Sn6Se5S [#189] by DFT-PBEsol → average volume per atom 26 A^3/atom
CaCuAs [#194] by DFT-PBEsol → average volume per atom 19 A^3/atom
Ba5AuZn4 [#123] by DFT-PBEsol → average volume per atom 31 A^3/atom
Sc4HfNi5 [P4/mmm] by SG4 → average volume per atom 15 A^3/atom
C5BCl2MnO5 [#43] by SevenNet-0+D3(BJ) (machine-learned potential) → average volume per atom 17 A^3/atom [observed: volume 17.30 Å³/atom (173 K, diffraction)]
VNiCoGa [#216] by DFT-PBEsol → average volume per atom 12 A^3/atom
MgHg2S3 [#9] by PET-OMat-S (machine-learned potential) → average volume per atom 26 A^3/atom
C3H20N4S10 [#42], pressurized to 1 GPa by r2SCAN+rVV10 → average volume per atom 13 A^3/atom
Cs2CdSnTeSe3 [#8] by MACE-MPA-0 (machine-learned potential) → average volume per atom 38 A^3/atom
InGaO3 [#169], -3% axial strain in the [0001] direction by hybrid DFT (HSE06) → average volume per atom 16 A^3/atom [observed: unstrained InGaO3 (P63/mmc): volume 11.42 Å³/atom (diffraction)]
Ni6AlGaSi4 [P6/mmm] by HISS → average volume per atom 13 A^3/atom
Ta5Ru [#12] by DFT-PBEsol → average volume per atom 17 A^3/atom